Computed values

In experiments on SiC (2H wurtzite, P63mc), the density is 3.2 g/cm³ (single crystal, X-ray density, X-ray diffraction). Calculations on hexagonal SiC (P63/mmc, hexagonal) with rev-vdW-DF2 yield a calculated density of 3.933 g/cm3, a mean nearest-neighbour distance of 2.038 Å, an a-axis lattice constant of 2.868 Å, a cell parameter along the c axis of 4.753 Å and a minimum nearest-neighbour distance for Si of 2.038 Å.
Calculations on trigonal B2NP (P3m1, trigonal) with DFT-r2SCAN yield a theoretical E_g of 0.7 eV.
Calculations on a two-dimensional crystal of SrBrI with DFT-PBEsol yield an average electron effective mass of 0.66 m0.
Calculations on SnO2 (P6222) with PBE+D3 (remark: doubtful) yield a directionally averaged hole effective mass (harmonic mean) of 5.280 m0.
Calculations on MgZnSiO4 (I212121) (+1.5% uniaxial strain along [010]) with rigid-ion Morse (force field) yield an E_strain of 0.414 meV/atom and a σ (uniaxial, tension positive) of 0.778 GPa.
With DFT-r2SCAN, we obtain for monoclinic Au-Cu-Sn compound Au3CuSn4 (P2/m, monoclinic) (remark: doubtful: it includes the strain energy of another functional's geometry) a ΔH_f of -0.1 eV atom⁻¹.
With SevenNet-l3i5 (machine-learned potential), we obtain for tetragonal lithium bismuth niobium oxide Li2BiNbO6 (P4/m, tetragonal) a volume per atom of 13 Å^3/atom.
With SevenNet-0 (machine-learned potential), we obtain for hexagonal Ag-In compound AgIn (P-6m2, hexagonal) (-1% strain applied along the [11-20] axis) an E_strain of 0.022 meV/atom and a σ (uniaxial, tension positive) of -0.034 GPa.
With rev-vdW-DF2, we obtain for PbSi5C5Sn (P3m1) (-0.8% biaxial strain in the (0001) plane) an ε_⊥ (normal to the (0001) plane) of 0.111 %.
Calculations on monoclinic potassium silver fluoride K2AgF4 (C2/m, monoclinic) with r²SCAN+D3(BJ) (remark: doubtful) yield a density of states within about 0.4 eV of the Fermi energy of 0.395 states/eV per atom.
Calculations on orthorhombic SiGe (Imm2, orthorhombic) (+0.8% strain applied along the [100] axis) with DFT-PBEsol yield a theoretical minimum direct band gap of 0.278 eV.
Calculations on orthorhombic titanium silicide TiSi (Cmmm, orthorhombic) (+1.6% strain applied along the [001] axis) with DFT-PBEsol yield a density of states within about 0.2 eV of the Fermi energy of 0.562 states/eV per atom, an E_strain of 1.843 meV/atom and a σ (uniaxial, tension positive) of 2.787 GPa.
Measurements on WN (P-6m2) find a volume of 10.23 Å³/atom (diffraction). With DFT-PBE, we obtain for WN (Fm-3m) a volume per atom of 10 Å^3/atom.
Experiment gives Na4HgP2 (R-3m) a volume of 26.32 Å³/atom (diffraction). Calculations on Na4HgP2 (R-3m) with DFT-r2SCAN yield a volume per atom of 26 Å^3/atom.
With DFT-PBEsol, we obtain for BaSr2Zr3O9 (P4/mmm) a theoretical E_g of 3.2 eV.
With DFT-PBEsol, we obtain for rhombohedral indium gallium oxide In3GaO6 (R32, rhombohedral) (+2.25% (10-10) biaxial strain, out-of-plane dimension fixed) a half-trace of the in-plane stress tensor (compression negative) of 7.763 GPa.